Calculated properties

Experiment gives RuSi (P213) a band gap of 0.31 eV (activated resistivity). According to PBE, RuSi (space group F-43m, No. 216) has a computed direct band gap of 0.420 eV.
According to GW (G₀W₀@PBE), half-Heusler CoTiAs (space group F-43m, No. 216) has a computed direct band gap of 2.377 eV.
According to PBEsol, a 2D sheet of In6Se5S (biaxial in-plane strain ε = +1.2%) has a computed direct band gap of 1.548 eV.
At the PBEsol level, Al3AsSb2 (space group P3m1, No. 156) shows a computed direct band gap of 0.386 eV.
At the PBE0 level, HfSi3C4 (space group P-4m2, No. 115) shows a computed direct band gap of 2.435 eV.
Measurements on unstrained GaN (wurtzite, P63mc) find a band gap of 3.5 eV. At the PBE0@PBE level, wurtzite GaN (space group P63mc) (+2.4% biaxial strain in the (11-20) plane, other dimensions held) shows a computed direct band gap of 3.346 eV.
At the PW91 level, Pb4Sn2S4TeSe (space group Amm2) (+1% biaxial strain in the (001) plane, other dimensions held) shows a computed direct band gap of 0.846 eV.
According to PBEsol0, VInSr2S6 (space group Pmm2, No. 25) (at 2 GPa) has a computed direct band gap of 1.852 eV.
At the PBE level, SnTiSr2O6 (space group P4/mmm, No. 123) (at the lattice parameters of Ba2TiSnO6) shows a computed direct band gap of 2.287 eV.
According to PBE+D3(BJ)+SOC, Ga2CS (space group R3m) (-2% uniaxial strain along [0001]) has a computed direct band gap of 1.217 eV.
At the WC level, ordered Hf0.5Zr0.5O2 (space group Pmmn, No. 59) (+2% (001) biaxial strain) shows a computed direct band gap of 3.865 eV.
According to PBEsol, Ca2Cd2SbAsI2 (space group Fmm2) has a computed direct band gap of 1.463 eV.
At the PBEsol level, ordered W0.5Mo0.5O3 (space group P4cc, No. 103) (-1.5% (001) biaxial strain) shows a computed direct band gap of 0.903 eV.
According to LDA, Zr2SrBaO6 (space group Amm2, No. 38) has a computed direct band gap of 3.462 eV.
When SnO2 (P42/mnm) is measured, the band gap is 3.6 eV (300 K, optical). At the rSCAN level, fluorite-type SnO2 (space group Fm-3m) shows a computed direct band gap of 2.210 eV.
In experiments on Ta2O5 (Amm2) at ambient pressure, the band gap is 4.0 eV (powder, diffuse reflectance). According to SCAN, Ta2O5 (space group I4/mmm, No. 139) (at 5 GPa) has a computed direct band gap of 2.129 eV.
At the PBE+D3 level, CuLaNCl (space group R3m, No. 160) (at 6 GPa) shows a computed direct band gap of 2.316 eV.
At the HSEsol level, ZrGeO4 (space group P-4m2, No. 115) shows a computed direct band gap of 2.320 eV.
According to PBEsol, Y2ScAlO6 (space group Fm-3m) (on the lattice of Y2FeAlO6) has a computed direct band gap of 2.649 eV.
According to PBEsol+D3(BJ), LiC (space group Immm) (+2% biaxial strain in the (010) plane) has a computed direct band gap of 3.106 eV.
Measurements on unstrained BAs (F-43m) find a smallest direct gap of 4.12 eV (298 K, ellipsometry). At the WC level, wurtzite BAs (space group P63mc) (+2% biaxial strain in the (0001) plane, other dimensions held) shows a computed direct band gap of 1.692 eV.
At the PBEsol level, CuLiO (space group C2/c, No. 15) (at 2.5 GPa) shows a computed direct band gap of 0.191 eV.
According to PBE0, SnRbBr3 (space group Pm-3m, No. 221) has a computed direct band gap of 2.136 eV.
According to GW (G₀W₀@LDA), Na2O (space group P6_3/mmc, No. 194) has a computed direct band gap of 3.278 eV.